Calculated properties

Within r2SCAN meta-GGA, BrFr6IO2 (P-6m2) is found to have a lowest zone-centre optic mode frequency (negative when imaginary) of 12.37 cm⁻¹, an average high-frequency dielectric constant of 3.435 and an orientationally averaged refractive index in the long-wavelength limit of 1.853.
AgAu3In8 (Pm-3m) was studied in OFR2 (remark: doubtful: it includes the strain energy of another functional's geometry), where its E_form equals -0.23 eV per atom.
Within r2SCAN+SOC, KRbS4Sb2 (C2) (+1.6% biaxial strain in the (001) plane) is found to have a computed lowest direct band-gap energy E_dir of 1.947 eV.
Ba2O7Sb2 (Imma) was studied in evGW0@r2SCAN, where its computed E_gap equals 3.37 eV.
Ag2BaRh (R-3m) was studied in MACE-MPA-0 (machine-learned potential), where its E_form equals -0.05 eV per atom.
LaRhTe (F-43m) was studied in OFR2, where its direction-averaged hole mass m_h (harmonic mean) equals 0.228 m₀.
S2Se4SiSn2 (P3m1) (at 2 GPa) was studied in HSE06+D3, where its volumetric strain equals -6.958 %.
AsB2Ga2N2Sb (Cm) was studied in PET-OMat-S (machine-learned potential), where its B_0 equals 111 GPa.
PdSrZn3 (I4mm) was studied in PET-OMat-S (machine-learned potential), where its C44 equals 22.01 GPa, its Hill-averaged Poisson ratio equals 0.370, its polycrystalline longitudinal sound velocity equals 3.449 km/s, its transverse sound velocity v_t of the polycrystalline aggregate equals 1.568 km/s and its elastic Debye temperature θ_D equals 191.4 K.
CsF5Sn2 (I4/mmm) was studied in HSE06 hybrid DFT, where its computed E_gap equals 4.02 eV.
Within r2SCAN meta-GGA, Cu3NiP6Pd2 (R-3) is found to have a DOS near E_F (about ±0.4 eV) of 0.374 states/eV per atom, a largest normal-mode wavenumber at the simulation cell's Brillouin-zone center of 334.4 cm⁻¹ and a formation energy referenced to the P-3m1 phases of NiCuP2 and PdCuP2 of 18.04 meV atom⁻¹.
Au2BaCdGa (I-4m2) was studied in r2SCAN+D3(BJ)-ATM+SOC, where its DOS near E_F (about ±0.2 eV) equals 0.471 states/eV per atom.
Within vdW-DF2, CaCrMnP2 (I-4m2) (-1.5% biaxial strain in the (100) plane) is found to have a DOS near E_F (about ±0.2 eV) of 0.492 states/eV per atom, a spin polarisation near the Fermi level of 4.25 % and a maximum local spin moment of 1.698 μ_B.
Within r2SCAN meta-GGA, B2 TiAl (Pm-3m) is found to have a volume of 16.0 Å^3/atom.
Within DFT (PBEsol), Zr2NbMoN4 (Pmm2) is found to have an electrical resistivity at 300 K of 44.1 μΩ-cm.
Within AM05, chalcopyrite AgInSe2 (I-42d) (+1.5% biaxial strain in the (110) plane) is found to have an energy relative to the unstrained structure of 2.900 meV atom⁻¹ and an average in-plane normal stress (+ tensile, − compressive) of 1.143 GPa.
Within PET-MAD-S 1.6 (machine-learned potential), Pt2Cu2AsPS4 (Cm) is found to have a polycrystalline shear modulus in the Voigt-Reuss-Hill approximation of 40.20 GPa, an aggregate Young's modulus Y (VRH) of 107.3 GPa, a largest normal-mode wavenumber at the simulation cell's Brillouin-zone center of 420.3 cm⁻¹, a formation energy referenced to the Cmc21 phases of PtCuPS2 and PtCuAsS2 of 3.387 meV atom⁻¹, a Hill-averaged Poisson ratio of 0.335 and a polycrystalline longitudinal sound velocity of 4.719 km/s.
Within r2SCAN-L, AsB2P (Pmc21) (+2.4% biaxial strain in the (001) plane) is found to have a computed E_gap of 0.91 eV.
F2O6P2Ti (P-3m1) was studied in r2SCAN+D3(BJ) (remark: without LO-TO splitting), where its ω_max(Γ) equals 1174 cm⁻¹.
Within PET-OMat-S+D3(BJ) (machine-learned potential), AlAsGaIn2Sb3 (P1) is found to have a B_0 of 50 GPa.
wurtzite cadmium(II) oxide was studied in SevenNet-0 (machine-learned potential) (remark: without LO-TO splitting), where its ω_max(Γ) equals 419 cm⁻¹. Measurements on CdO (rocksalt, Fm-3m) find a highest zone-centre phonon of 262 cm⁻¹ (infrared measurements).
Within r2SCAN meta-GGA, Ag2PtF6 (R-3) (+2.25% shear strain between [1-100] and [0001]) is found to have a computed E_gap of 2.68 eV.
BGa4Sb5 (Imm2) was studied in PET-OMAD-S (machine-learned potential), where its E_form equals 0.03 eV per atom.
Zr3Sb2 (R-3m) was studied in DFT (PBEsol), where its DOS near E_F (about ±0.2 eV) equals 0.897 states/eV per atom.